First-principles data

According to r2SCAN, the (110) surface of Hf5Zn3 (space group P4/mmm) (6.8 Å film) has a mean distance to the nearest neighbour of 2.806 Å, a distance between the film's outermost nuclei of 4.842 Å and a shortest distance between two atoms of 2.742 Å. According to GW (G0W0 from r2SCAN), aluminum on the indium site (Al_In) (site 1 of 2) in monoclinic InO4V (space group C2/m) (substituted fraction x = 1/4) has a computed widest gap near the Fermi level of 5.132 eV and a computed gap between filled and empty levels of 5.132 eV. According to HSE06, the Ag2LaZn(10-10) surface (space group R-3m) (7.9 Å thin film) (remark: doubtful: it includes the strain energy of another functional's geometry) has a surface energy of 0.80 J/m². At the PBEsol level, a (001) film of ZrTaSi (about 7 Å thick (on the ordered crystal's own axes), with Nb for the outermost Zr) shows a work function of 3.91 eV. According to HSE06, the Ba2LaRh(101) surface (space group P4/nmm) (12.0 Å thin film) (remark: doubtful: it includes the strain energy of another functional's geometry) has a surface energy of 0.52 J/m². At the r2SCAN level, a neutral sulfur vacancy (V_S) (site 1 of 2) in AlGaS3 (space group R32) (relative to the pure elements, supercell of 70 atoms) shows a formation energy of 2.57 eV. According to PBEsol, ErPd2Sn (space group Fm-3m) has a density of states within about 0.2 eV of the Fermi level of 2.290 states/eV per atom, a mean Fermi velocity of 1.439 10⁵ m/s, a spin polarisation near the Fermi level of -80.56 % and a largest spin moment on one atom of 2.604 μB. Measurements on it find an ordered moment of 5.7 μB (for Er, rare-earth Mössbauer spectroscopy). According to PBEsol, the (10-10) surface of Ru3Ir2Co (space group P-3m1) (9.2 Å film) has a magnetic moment of 0.25 μB per atom. According to r2SCAN+D3(BJ), tin on the indium site (Sn_In) (site 1 of 2) in In3Te4 (space group R-3m) (substituted fraction x = 1/12) (remark: doubtful) has a lattice constant c of 41.04 Å. According to HSE06, the (10-10) surface of SrSiV2O8 (space group P-3) (4.6 Å film) has a mean distance to the nearest neighbour of 1.772 Å, a distance between the film's outermost nuclei of 3.020 Å and a shortest distance between two atoms of 1.603 Å. According to SevenNet-0 (machine-learned potential), Heusler InMnPd2 has a volume of 16.6 Å³ per atom. According to TASK, the ordered Cd0.5Hg0.5Te(100) surface (space group Pnma) (11.6 Å thin film) has an ionization energy of 5.35 eV.